Formula; Symmetry; Case; Method; Remark; Result; observed
CdSnSeTe; P3m1; -; r²SCAN+D3(BJ); -; "a 4.286 Å; length of lattice vector c 16.36 Å; density 5.586 g/cm³; ⟨d_NN⟩ 2.772 Å"; -
BaCrNiAs2; I-4m2; +3.6% biaxial strain in the (100) plane; PBEsol; without LO-TO splitting; maximum zone-center phonon frequency (no LO-TO splitting) 291 1/cm; -
BaPt₄Cd; F4̄3m; using the BaPt₄In cell parameters; r2SCAN; -; "⟨d_NN⟩ 2.902 Å; average of the 16 shortest interatomic distances from the Cd site 3.267 Å"; -
Sn₄GeTe₅; I4; -; PBEsol; -; "C33 112.3 GPa; C44 11.98 GPa; Voigt-Reuss-Hill Poisson ratio ν_VRH 0.240; polycrystalline longitudinal sound velocity 3.503 km s⁻¹; transverse wave speed c_T in a polycrystalline solid 2.048 km s⁻¹; Debye temperature from elastic constants 217.2 K"; Sn0.8Ge0.2Te (alloy, NaCl type, Fm-3m): Debye temperature 130 K (powder, effective value for Sn atoms, cubic phase, p-type, Mössbauer recoilless fraction)
B2PAs; P-4m2; +1.5% biaxial strain in the (100) plane, other dimensions held; PBEsol; without LO-TO splitting; maximum zone-center phonon frequency (no LO-TO splitting) 740 1/cm; -
Nb8AsP7; Cmm2; at 6 GPa; N12; -; calculated band gap 0.00 eV; -
CsKHgSe₂; I4̄m2; -; PBEsol; doubtful: the gap is so narrow that the bands may be crossed or inverted; calculated smallest valence-to-conduction band gap at the same k-point 0.084 eV; -
stannite copper zinc silicon selenide; -; -; PET-MAD-S 1.6 (machine-learned potential); -; volume 21.2 A^3/atom; -
hexagonal trisodium phosphide; -; -; PBEsol; -; bulk elastic modulus 26 GPa; bulk modulus 26.5 GPa (hexagonal Na3As-type, powder, 300 K, XRD pressure-volume data)
SnSi7; R3m; -; mBEEF; -; volume 21.6 A^3/atom; -
Ta₃Ge₂Sn; P3m1; -; r2SCAN; -; "density 10.56 g/cm³; ⟨d_NN⟩ 2.703 Å; a 4.384 Å; length of lattice vector c 15.24 Å; average of the 4 shortest interatomic distances from the Ta site 2.721 Å"; -
Ga3Al3P5As; P3m1; -; PET-MAD-S 1.6 (machine-learned potential); -; bulk elastic modulus 78 GPa; -
Cu₂CaGeS₂Te₂; Fmm2; -; PBEsol; -; lowest Γ-point phonon frequency excluding acoustic modes (imaginary reported as negative) 57.68 1/cm; -
LiInTe₂ (lithium indium ditelluride); P3̄m1; at 2 GPa; HSE06; -; ΔV/V_0 -5.048 %; -
LuAu₂In; Fm3̄m; -; HSE06; -; formation enthalpy -0.71 eV/atom; -
In₄As₃Sb; R3m; -; N12; without LO-TO splitting; maximum zone-center phonon frequency (no LO-TO splitting) 213 1/cm; -
AgLi₂LaP₂; P3̄m1; -; HSE06; -; electron band mass 0.21 m0; -
SrIn₂SnO₆; R3̄; -; HLE17; -; electron band mass 0.41 m0; -
HfNbCS; P6̄m2; -; r2SCAN; -; intrinsic resistivity at 300 K 37.1 μΩ cm; -
HgY; Pm3̄m; -; LDA; -; bulk elastic modulus 81 GPa; -
BaAuSi₃; I4mm; -; MACE-MPA-0 (machine-learned potential); -; volume 21.1 A^3/atom; -
SnHfO₃; R3m; -; r2SCAN; -; volume 14.2 A^3/atom; -
LaYCuZn; F4̄3m; using the LaYAgZn cell parameters; PBEsol+SOC; -; "electronic density of states near the Fermi level (within about 0.2 eV) 1.005 states/eV per atom; mean carrier speed at the Fermi energy 3.066 10⁵ m/s"; -
Sc₂SnO; R3̄m; -; r2SCAN; -; "ab-plane electron-phonon resistivity at room temperature 22.58 μΩ cm; phonon-limited electrical resistivity ρ_c at room temperature 98.13 μΩ cm; electron-phonon coupling constant λ 0.765; electron mean free path (EMFP) at room temperature 4.980 nm"; -
Hg₂SSe; I4̄2d; -; vdW-DF2; -; formation enthalpy -0.23 eV/atom; -
LaHAt₂; P6₃/mmc; -; TASK; -; harmonic average of the effective mass of holes over crystal directions 1.252 m0; -
HgZn₄SSe₄; R3m; -; CAM-B3LYP; -; volume 23.7 A^3/atom; -
BeSe (beryllium selenide); P4/nmm; -0.5% uniaxial strain parallel to [100]; HSE06+D3; -; calculated band gap 3.57 eV; unstrained BeSe (F-43m): band gap 4.0 eV
CuAlSe₂ (copper aluminum selenide); P4₂/m; -; PET-OMAD-S (machine-learned potential); -; lowest Γ-point phonon frequency excluding acoustic modes (imaginary reported as negative) 42.10 1/cm; -
MgZn₂Cd₃Se₃Te₃; Cm; -; PET-MAD-S 1.6 (machine-learned potential); -; "transverse wave speed c_T in a polycrystalline solid 1.827 km s⁻¹; Debye temperature from elastic constants 197.5 K"; -
Ba₂Mg₂As₂O; I4/mmm; -; r2SCAN; -; volume 23.7 A^3/atom; -
chalcostibite copper antimony disulphide; Pnma; (001) in-plane biaxial strain of -2.4%; PBEsol; -; volume 19.5 A^3/atom; unstrained CuSbS2 (Pnma): volume 20.69 Å³/atom (diffraction)